With DFT-r2SCAN, we obtain for MnCr6Ga6 [#71] a volume of 14.0 Å³/atom.
With DFT-PBEsol, we obtain for CaLaY2Te4 [#65] a calculated band gap of 0.00 eV.
With DFT-PBEsol, we obtain for CdAuSn [F-43m] a reflectance at 589 nm of 65.37 %, a refractive index at 589 nm of 3.863, an extinction coefficient at 589 nm of 4.579, a refractive index at 193 nm of 0.695 and an extinction coefficient at 193 nm of 1.662.
With DFT-r2SCAN, we obtain for FrK2Ag3Sb2 [#166] (with the lattice vectors of FrRb2Ag3Sb2) a calculated smallest direct gap of 1.469 eV.
With mBEEF, we obtain for Sr4Cr3O10 [#139] (remark: not the ground state; doubtful: the cell may not be fully relaxed) a density of states within about 0.4 eV of the Fermi level of 0.444 states/eV per atom and a largest spin moment on one atom of 2.170 μB.
Calculations on Ta6AlGaP [#174] with DFT-HSE06 yield a density of states within about 0.2 eV of the Fermi level of 0.348 states/eV per atom.
With r2SCAN+rVV10, we obtain for Cu2MoSe4 [I-42m] a median energy of the optical transitions of 3.436 eV.
Calculations on CoPt2Zn [#99] with BLYP (remark: doubtful: it includes the strain energy of another functional's geometry) yield an energy of formation of -0.06 eV/atom.
Calculations on L12 CrPt3 [#221] with MACE-MPA-0 (machine-learned potential) yield a longitudinal speed of sound in a polycrystal of 4.708 km/s, a transverse speed of sound in a polycrystal of 2.447 km/s and an elastic Debye temperature of 330.1 K.
With SevenNet-0 (machine-learned potential), we obtain for Y2LaScS6 [#12] an energy of formation of -2.03 eV/atom.
Calculations on TiAg [P4/mmm] with PET-OMAD-S (machine-learned potential) yield a volume of 16.2 Å³/atom. In experiments on it, the volume is 17.17 Å³/atom (diffraction).
With MS2, we obtain for W2MoVTe8 [#156] a largest spin moment on one atom of 1.066 μB.